Q: What does HSE give for CaYScTe₂Se₂ (P2/m, no. 10)?
A: The calculated band gap is 1.30 eV.

Q: What does GGA-PBE give for Sb₂STe₂ (C2/m, no. 12) (remark: doubtful: the gap is so narrow that the bands may be crossed or inverted)?
A: The calculated band gap is 0.12 eV.

Q: What does GGA-PBEsol give for the (11-20) surface of Sc2GaAlN4 (P3m1) (8.3 Å film)?
A: The calculated band gap is 2.11 eV.

Q: What does HSE06@PBE give for a 2D sheet of Sn₃S₂Se₄ (R3, no. 146) (1L nanosheet)?
A: The calculated band gap is 1.66 eV.

Task: estimate the HSE result for a (101) surface slab of BaZn₂As₂ (around 8 Å in thickness, indices relative to the ordered structure's axes, outermost As exchanged for Bi) (remark: doubtful: the step to a band edge, which was taken from another method's bands, may not hold here).
Answer: calculated band gap 0.00 eV

Task: estimate the DFT-LDA result for a 2D sheet of MgAl₂H₈ (P-3m1, no. 164) (number of layers: 2).
Answer: calculated band gap 4.24 eV

Task: estimate the GGA-PBEsol result for ordered Ta₀.₅Nb₀.₅As (Cm, no. 8).
Answer: calculated band gap 0.00 eV

When bulk Co (P63/mmc) is measured, the band gap is 0 eV (a metal, no gap).
Q: What does GGA-PBEsol give for the (10-10) surface of hcp Co (P63/mmc) (10.8 Å film)?
A: The calculated band gap is 0.00 eV.

Task: estimate the GGA-PBEsol result for ZrGe₂Si₃O₁₂ (P1, no. 1).
Answer: calculated band gap 4.29 eV

Task: estimate the GGA-PBEsol result for Co₂NiPtB₂ (Fmm2, no. 42).
Answer: calculated band gap 0.00 eV

Experimentally, AgBr (Fm-3m) has a band gap of 2.71 eV (single crystal, indirect, cryogenic temperature).
Task: estimate the GGA-PBEsol result for AgBr (F-43m).
Answer: calculated band gap 0.89 eV

Task: estimate the r2SCAN+rVV10 result for a 2D sheet of PbSnSe₃ (P3m1, no. 156) (1L nanosheet).
Answer: calculated band gap 0.00 eV

Task: estimate the GGA-PBE result for CaZnHf2O4F4 (Cm).
Answer: calculated band gap 4.12 eV

Task: estimate the r²SCAN result for a (100)-oriented HfNi₂Si₂ surface (I4/mmm, no. 139) (t_film = 7.4 Å).
Answer: calculated band gap 0.00 eV

Q: What does HSE give for LaScTaNbO₈ (C2, no. 5)?
A: The calculated band gap is 4.98 eV.

Q: What does vdW-DF-C09 give for a 2D sheet of LaZrBr₂ (R3m, no. 160) (number of layers: 3)?
A: The calculated band gap is 0.00 eV.